| Crystal | Space group | Case | measured | Theory | Result |
|---|---|---|---|---|---|
| YGaN₂ | P4̄m2 | - | - | r2SCAN | cell length a 3.474 Å; length of lattice vector c 4.857 Å; density 5.288 g cm⁻³; average nearest-neighbour interatomic distance 2.073 Å; min. Ga–1NN distance 2.023 Å; longest Ga bond length in the first coordination shell 2.023 Å |
| Zn2SSe | P-4m2 | +4.5% biaxial strain in the (001) plane | - | PBEsol | cell length a 4.058 Å; length of lattice vector c 5.178 Å; density 4.709 g cm⁻³; average nearest-neighbour interatomic distance 2.388 Å; min. Zn–1NN distance 2.368 Å; longest Zn bond length in the first coordination shell 2.447 Å |
| PtCu3 | Pm-3m | - | a = 3.682 Å (ordered Cu3Au type) | PBEsol | cell length a 3.664 Å; density 13.03 g cm⁻³; average nearest-neighbour interatomic distance 2.591 Å |
| Pd₂In₃ | P3̄m1 | - | a = 4.53, c = 5.5 Å (D5_13 type) | PBEsol | cell length a 4.527 Å; length of lattice vector c 5.525 Å; density 9.436 g cm⁻³; average nearest-neighbour interatomic distance 2.740 Å |
| 211 MAX phase Nb₂AlC | - | at a pressure of 6 GPa | Nb2AlC (MAX phase, P63/mmc) at ambient pressure: a = 3.1, c = 13.8 Å; Nb2AlC (P63/mmc) at ambient pressure: density 6.34 g/cm³ (polycrystal) | PBEsol | cell length a 3.059 Å; length of lattice vector c 13.71 Å; density 6.719 g cm⁻³; average nearest-neighbour interatomic distance 2.320 Å; min. C–1NN distance 2.155 Å; longest C bond length in the first coordination shell 2.155 Å |
| Cs₂NaBiCl₆ | Fm3̄m | - | a = 10.843 Å (298 K, diffraction) | r2SCAN | cell length a 10.86 Å; density 3.684 g cm⁻³; average nearest-neighbour interatomic distance 2.932 Å |
| InAlN₂ | R3m | - | - | PBEsol | cell length a 3.301 Å; length of lattice vector c 16.39 Å; density 5.468 g cm⁻³; average nearest-neighbour interatomic distance 1.951 Å |
| rhombohedral Sb | R-3m | - | a = 4.308 Å (grey, rhombohedral), density 6.62 g/cm³ (as-cast) | PBEsol | cell length a 4.322 Å; length of lattice vector c 11.07 Å; density 6.771 g cm⁻³; average nearest-neighbour interatomic distance 2.924 Å; min. Sb–1NN distance 2.924 Å; longest Sb bond length in the first coordination shell 2.924 Å |
| zinc-blende BeTe | - | +1% [111] uniaxial strain | unstrained BeTe (zincblende, F-43m): a = 5.59 Å, density 5.09 g/cm³ (calculated density) | PBEsol | cell length a 5.620 Å; density 5.113 g cm⁻³; average nearest-neighbour interatomic distance 2.430 Å; min. Te–1NN distance 2.430 Å; longest Te bond length in the first coordination shell 2.443 Å; mean strain normal to the load axis -0.169 % |
| gamma-CuBr | F-43m | - | a = 5.68 Å (cubic), density 5.169 g/cm³ (zincblende, single crystal, 300 K, X-ray density) | PBEsol | cell length a 5.589 Å; density 5.457 g cm⁻³; average nearest-neighbour interatomic distance 2.420 Å; avg. distance from Br to its 4 NNs 2.420 Å |
| LiScS₂ | R3̄m | +1.5% [11̄00] uniaxial strain | unstrained LiScS2 (R-3m): a = 3.687 Å (powder diffraction) | PBEsol | cell length a 3.685 Å; length of lattice vector c 17.92 Å; density 2.768 g cm⁻³; average nearest-neighbour interatomic distance 2.571 Å; min. S–1NN distance 2.558 Å; longest S bond length in the first coordination shell 2.640 Å |
| beta′-MgAg | - | - | a = 3.287 Å (CsCl type (B2)), density 6.05 g/cm³ (beta', single crystal, 250 K) | PBEsol | cell length a 3.281 Å; density 6.215 g cm⁻³; average nearest-neighbour interatomic distance 2.841 Å; avg. distance from Ag to its 8 NNs 2.841 Å |